DFT results

compound, symmetry, case, functional, remark, result, experiment
YbTe, Fm-3m, "(001) surface, 6.2 Å film", GGA-PBEsol, -, calculated band gap Eg 0.00 eV, bulk YbTe (Fm-3m): band gap 1.7 eV (lower end of a quoted experimental range)
Cu2ZnSnS4, I-4, "neutral Zn vacancy, 32-atom cell", GGA-PBEsol, "doubtful: the moment doesn't fit the electron count, so bands are partly filled on this k-mesh", total spin moment per cell 0.505 μB; largest local spin magnetic moment μ_spin 0.040 μB, -
C15 MgCu2, -, "neutral antisite Mg on the Cu sublattice (MgCu), 24 atoms per supercell", SCAN, -, "near-Fermi-level density of states (DOS, window half-width ≈ 0.4 eV) 0.371 states/eV per atom", -
W2MoGe2Si4, #44, -, TPSS, -, "near-Fermi-level density of states (DOS, window half-width ≈ 0.4 eV) 0.171 states/eV per atom", -
BaZnAsF (100) surface, #129, 6.3 Å thick, GGA-PBEsol, -, CBM depth below vacuum 2.90 eV, -
boron nitride (BN), -, nanosheet, GGA-PBEsol, -, lattice parameter along the a axis 2.505 Å; average nearest-neighbor distance 1.446 Å; z_max − z_min of the atomic positions 0.000 Å; average distance from B to its 3 nearest neighbors 1.446 Å, -
YInAl2O6, #155, -, GGA-PBE, -, mean atomic volume 10.4 A^3/atom, -
Cd3SSeTe (010) surface, #8, 6.6 Å thick, GGA-PBE, -, CBM depth below vacuum 4.06 eV, -
LaB4C2, #123, "neutral antisite B on the C sublattice (BC), 28 atoms per supercell", PW91, -, "near-Fermi-level density of states (DOS, window half-width ≈ 0.4 eV) 0.260 states/eV per atom", -
Ti2SiO6, C2, -, PBE+U, doubtful: it includes the strain energy of another functional's geometry, excess enthalpy over a mechanical mixture of P3221 SiO2 and P3221 TiO2 2.087 meV atom⁻¹, -
NbWMo2Se8, #187, "neutral antisite W on the Mo sublattice (WMo), 36 atoms per supercell", rev-vdW-DF2, -, "near-Fermi-level density of states (DOS, window half-width ≈ 0.4 eV) 0.253 states/eV per atom", -
L12 TiZn3 (111) surface, #221, 4.5 Å thick, optB86b-vdW, doubtful: it includes the strain energy of another functional's geometry, surface energy γ 1.44 J/m^2, -
tantala (Ta2O5), #59, "(010) facet, 19.7 Å thick", HSE06@PBE, -, calculated band gap Eg 2.90 eV, "bulk Ta2O5 (Amm2): band gap 4.0 eV (powder, diffuse reflectance)"
GaAl2AsSb2, #44, -, rSCAN, -, calculated lowest direct bandgap 0.894 eV, -
TiVO4 (010) surface, #65, 9.9 Å thick, GGA-PBEsol, -, work function Φ 5.27 eV, -
Mo3B2, #127, "neutral vacancy on the Mo sublattice (VMo) (12-fold site), 30 atoms per supercell", r²SCAN, -, "near-Fermi-level density of states (DOS, window half-width ≈ 0.4 eV) 0.467 states/eV per atom", -